{"formula": "La3Zn2Ga2", "sg": "C2/m", "xc": "r2SCAN", "crystal density [g/cc]": 6.468, "mean nearest-neighbor separation [Å]": 2.863, "lattice parameter a [Å]": 11.14, "cell length b [Å]": 4.626, "unit-cell parameter c [Å]": 7.118, "conventional unit-cell parameter β [deg]": 105.9}
{"formula": "orthorhombic HgPb3S4", "sg": "Pmm2", "xc": "PBEsol", "enthalpy of formation [eV/atom]": -0.40}
{"formula": "Rh3Co5", "sg": "Pmm2", "xc": "PBEsol", "cell volume per atom [Å^3/atom]": 11.7}
{"formula": "triclinic C17H15NO4", "sg": "P1", "case": "1.5 GPa", "experiment": "C17H15NO4 (P1) at ambient pressure: volume = 10.02 Å³/atom (293 K, diffraction)", "xc": "rVV10", "remark": "doubtful: the cell isn't fully relaxed", "cell volume per atom [Å^3/atom]": 8.6}
{"formula": "monoclinic Ca3O6Ta", "sg": "C2/m", "case": "+4.5% biaxial strain parallel to (100)", "xc": "r2SCAN", "cell volume per atom [Å^3/atom]": 14.4}
{"formula": "trigonal CoH6NaRb2", "sg": "P-3m1", "xc": "HSEsol", "calculated minimum direct band gap [eV]": 4.092}
{"formula": "monoclinic Si", "sg": "C2/m", "case": "+1.2% biaxial strain parallel to (010)", "experiment": "unstrained Si (Fd-3m): band gap = 1.11 eV (300 K)", "xc": "GW (G0W0 from PBE)", "calculated band gap [eV]": 0.93}
{"formula": "hexagonal AsC2Cr4Ge", "sg": "P-6m2", "xc": "MACE-MPA-0 (machine-learned potential)", "cell volume per atom [Å^3/atom]": 11.1}